Calculated properties

## Li2SnSiS4 in Cm
r²SCANh results
volume: 20.9 Å³/atom

## sodium erbium germanide (NaEr4Ge4) in Pnma
DFT (r2SCAN) results
volume: 22.4 Å³/atom

## KCuZrS3 in Cmcm
r²SCAN+rVV10 results
volume: 21.1 Å³/atom

## Sc5Se3 in Pnma
DFT (r2SCAN) results
volume: 19.6 Å³/atom

## yttrium telluride (YTe2) in P4/nmm
r²SCAN+rVV10 results
volume: 29.0 Å³/atom

## rubidium magnesium hydride (Rb3MgH5) in I4/mcm
DFT (r2SCAN) results
volume: 21.2 Å³/atom
experimental value: Rb3MgH5 (P4/ncc): volume 22.23 Å³/atom (diffraction)

## CaAu2O4 in I41/amd
r²SCAN+U results
volume: 16.9 Å³/atom
experimental value: CaAu2O4 (I41/a): volume 12.86 Å³/atom (diffraction)

## SSe2Y6 in P21/c
DFT (r2SCAN) results
volume: 26.4 Å³/atom

## Hf2MoCr3 in R-3m
r²SCAN+rVV10 results
volume: 15.6 Å³/atom

## CdAl4O7 in C2/c
hybrid DFT (HSE06) results
volume: 12.2 Å³/atom

## Ca6MnO8 in Fm-3m
DFT (r2SCAN) results
volume: 13.7 Å³/atom

## osarsite (AsOsS)
r²SCAN+rVV10 results
volume: 16.3 Å³/atom